| formula | symmetry | system | theory | result | measured |
|---|---|---|---|---|---|
| hexagonal AsKSn | P63mc | - | DFT-r2SCAN | lattice parameter along the a axis 4.139 Å; c 12.81 Å; theoretical density 4.067 g/cm^3; mean nearest-neighbour (NN) spacing 2.921 Å; closest atom–atom distance 2.729 Å | a = 4.102, c = 12.816 Å (diffraction) |
| orthorhombic ordered Sn0.25Si0.75C | Amm2 | N on the C site (next to 2 Si and 2 Sn), 1 in 16 | DFT-PBEsol | lattice parameter along the a axis 3.184 Å; b lattice parameter 6.405 Å; c 9.069 Å; average distance from the dopant site to its 4 nearest neighbors 1.980 Å; change in cell volume per atom -0.736 % | - |